crystal  symmetry  system  functional  computed band-gap energy [eV]  experimental value
CaSnN2  R-3m  -  GLLB-SC  1.41  -
ordered Ga0.5Al0.5N  P3m1  +2% (11-20) biaxial strain  GW (G0W0 from PBE)  3.84  -
KO2Sc  R-3m  -  DFT (LDA)  3.56  -
Cu2NbTi  Pmmm  -  DFT-r2SCAN  0.00  -
PbCdSe2  R-3m  -  PBE0@PBE  1.33  -
B2Co2La  I4/mmm  -  optB88-vdW  0.00  band gap 0 eV (metallic, no gap)
AsB2N  P-4m2  under 3 GPa  DFT (LDA)  0.00  -
hexagonal diamond silicon  -  [1-100]–[11-20] shear strain: +0.75%  DFT-PBEsol  0.21  unstrained Si (4-layer polytype, P63/mmc): band gap 1.2 eV (optical transmission)
As2BGa  P-4m2  -  DFT-PBEsol  0.18  -
cubic boron arsenide  -  uniaxially strained by -0.75% along [110]  DFT-PBEsol  1.00  unstrained BAs (cubic (zinc blende), F-43m): band gap 1.82 eV (single crystal, 300 K, UV-visible absorption)
ordered BeTe0.5Se0.5  P-4m2  -  PW91  1.85  -
zinc-blende GaAs  F-43m  -2.4% uniaxial strain along [110]  HSE06@PBE  1.19  unstrained GaAs (F-43m): band gap 1.42 eV (300 K, bulk)
zinc blende cadmium selenide  -  +1.6% (001) biaxial strain  vdW-DF-cx  0.38  unstrained CdSe (zincblende, F-43m): band gap 1.7 eV (300 K)
cubic rhenium trioxide  Pm-3m  +2.4% (001) biaxial strain  rev-vdW-DF2  0.00  unstrained ReO3 (Pm-3m): band gap 0 eV (metallic, no gap)
Al3P2As  I-4m2  on the lattice of Ga3P2As  HSE06@PBE  2.14  -
rock salt strontium selenide  -  -1.2% (001) biaxial strain  DFT-PBE  2.09  unstrained SrSe (NaCl type, Fm-3m): optical gap 3.73 eV (300 K, absorption edge)